Compound  Symmetry  Case  Method  Debye temperature from elastic wave velocities [K]  measured
ScSbO4  C2/m  -  DFT (PBEsol)  463.4  -
ordered Ba0.5Sr0.5Ta2O6  P2/m, monoclinic  -  SOGGA  394.1  -
IrRbSe2  R3m, rhombohedral  -  DFT (PBEsol)  240.6  -
HfCo3Zn2  P4/mmm  -  DFT (PBEsol)  388.8  -
ordered Zn0.8Hg0.2S  R3m, rhombohedral  -  DFT (PBEsol)  292.5  -
ordered LiSrP0.5As0.5  P-6m2, hexagonal  -  DFT-LDA  382.2  -
ordered Sr3Sn0.5Si0.5O  Fm-3m, cubic  -  MACE-MPA-0 (machine-learned potential)  315.6  -
In2Te  P-3m1, trigonal  -  DFT (PBEsol)  169.7  -
ZnPrLaCa  I4/mmm, tetragonal  -  MACE-MPA-0 (machine-learned potential)  179.9  -
ScGa2AlN4  P3m1  -  DFT (PBEsol)  581.2  -
LaLiTe2  P-3m1, trigonal  -  DFT (PBEsol)  197.8  -
Cu2ScLa  P4/mmm, tetragonal  -  DFT (PBEsol)  269.6  -
MoTi2Mg  P4/mmm, tetragonal  -  HSE06 hybrid DFT  278.5  -
HgZn3Te4  Cm  -  Stillinger-Weber (force field)  190.6  -
AuCaAs  I41md, tetragonal  -  PET-OMAD-S (machine-learned potential)  200.9  -
Pb3SSeTe  P3m1, trigonal  -  DFT (PBEsol)  204.2  -
Al5InAs6  C222, orthorhombic  -  PET-OMAD-S (machine-learned potential)  332.4  -
Ni3CoFe6  Amm2, orthorhombic  -  PET-OMat-S (machine-learned potential)  335.4  -
ordered Sc0.5In0.5N  Cmmm, orthorhombic  -  DFT (PBEsol)  610.0  -
Ga2Ru  Fddd, orthorhombic  -  r2SCAN meta-GGA  447.1  Debye temperature 450 K (orthorhombic TiSi2 type, ceramic, from elastic constants, ultrasonic pulse echo)
CuCo2Nb  P4/mmm, tetragonal  -  DFT (PBEsol)  496.2  -
ordered Na0.5Li0.5SnF3  R3, rhombohedral  -  DFT (PBEsol)  174.7  -
In2Ga3N5  R3m  -  DFT (PBEsol)  475.7  -
InPt2Sc  Cmcm, orthorhombic  -  DFT (PBEsol)  265.9  -
trigonal barium disilicide  P-3m1, trigonal  at 1 GPa  r2SCAN meta-GGA  356.5  BaSi2 (Pnma) at ambient pressure: Debye temperature 260 K
Sn2Pd5La  I4/mmm, tetragonal  -  PET-OMAD-S (machine-learned potential)  193.0  -
lanthanum hafnium oxide (La2Hf2O7)  C2/m, monoclinic  -  DFT (PBEsol)  254.8  -
TlLaSe2  R-3m, rhombohedral  -  r2SCAN meta-GGA  185.6  -
ordered AlP0.6As0.4  C2, monoclinic  -  MACE-MPA-0 (machine-learned potential)  454.3  -
MgAg2SiS4  I-4  -  HSE06 hybrid DFT  266.5  -
ordered Ga1.5Al0.5PN  Amm2, orthorhombic  -  DFT (PBEsol)  510.9  -
ScAgS2  I-42d, tetragonal  -  DFT (PBEsol)  177.7  -